{"formula": "Si₂GeO₆", "sg": "C222, #21", "case": "under biaxial strain of +0.75% in the (001) plane", "xc": "SevenNet-l3i5 (machine-learned potential)", "energy relative to the unstrained cell [meV/atom]": 0.603, "mean in-plane stress, positive in tension [GPa]": 0.865}
{"formula": "NaRu₃Si₂", "sg": "P6/mmm, #191", "xc": "GGA-PBEsol", "density [g/cm³]": 6.698, "mean distance to the nearest neighbour [Å]": 2.540, "lattice constant a [Å]": 5.469, "lattice constant c [Å]": 3.659, "mean distance from the Na site to its 20 nearest neighbours [Å]": 3.287}
{"formula": "PtNi₃Ti₂Si₂", "sg": "Pm, #6", "case": "uniaxial strain ∥ [001]: +2.4%", "xc": "GGA-PBEsol", "volume [Å³ per atom]": 12.8}
{"formula": "rock salt tin monophosphide", "sg": "Fm-3m, #225", "xc": "r²SCAN", "density of states within about 0.2 eV of the Fermi level [states/eV per atom]": 0.309, "mean Fermi velocity [10⁵ m/s]": 14.19}
{"formula": "In3AlO6", "sg": "R3", "xc": "WC", "computed band gap [eV]": 1.43}
{"formula": "copper", "sg": "Fm-3m, #225", "case": "under an applied pressure of 1.5 GPa", "xc": "BLYP", "volume [Å³ per atom]": 12.3, "measured": "Cu (Fm-3m) at ambient pressure: volume = 11.49 Å³/atom (180 K, diffraction)"}
{"formula": "Mn₃AgZn₂", "sg": "Cmmm, #65", "xc": "GGA-PBEsol", "volume [Å³ per atom]": 13.8}
{"formula": "Heusler FeCo2Ge", "sg": "Fm-3m", "xc": "r²SCAN", "volume [Å³ per atom]": 11.6}
{"formula": "BaPb₂Ti₃O₉", "sg": "Cmmm, #65", "xc": "r²SCAN", "hole mass (harmonic mean over directions) [m_e]": 0.647}
{"formula": "BaYbPBr", "sg": "R3m, #160", "case": "uniaxial strain ∥ [0001]: -3.6%", "xc": "PET-OMat-S (machine-learned potential)", "remark": "doubtful: it relaxed to a cell whose proportions differ from the given one's by over 8%", "volume [Å³ per atom]": 28.9}
{"formula": "GeZn₂PSb", "sg": "P4mm, #99", "case": "under an applied pressure of 1.5 GPa", "xc": "GGA-PBE", "change in volume [%]": -2.973}
{"formula": "HfZrSi₄", "sg": "Amm2, #38", "xc": "MACE-MPA-0 (machine-learned potential)", "remark": "without LO-TO splitting", "top optical phonon [cm⁻¹]": 407}
{"formula": "magnesium orthosilicate", "sg": "Pbam, #55", "xc": "PBE+D3", "remark": "doubtful: it includes the strain energy of another functional's geometry", "energy relative to the Pnma structure [meV/atom]": 148.9}
{"formula": "ZrNbMoN₃", "sg": "P2₁/m, #11", "case": "uniaxial strain ∥ [001]: +1%", "xc": "MACE-MPA-0 (machine-learned potential)", "remark": "doubtful: it relaxed to a cell whose proportions differ from the given one's by over 8%", "volume [Å³ per atom]": 11.2}
{"formula": "GeSnN2", "sg": "R-3m", "xc": "MACE-MPA-0 (machine-learned potential)", "energy of formation [eV per atom]": 0.50}
{"formula": "MoS2", "case": "sheet", "xc": "WC", "electron affinity [eV]": 4.16}